Calculated properties

zinc-blende InP (F-43m), (110) surface, 8.3 Å film / HSE06@PBE / conduction band minimum below the vacuum level 3.66 eV [observed: electron affinity 4.4 eV ((110) face, derived from the photoelectric threshold)]
NbWS3Te (P3m1), neutral W vacancy, 24-atom cell / LDA / mean density of states in a window of roughly ±0.4 eV centred on EF 0.823 states/eV per atom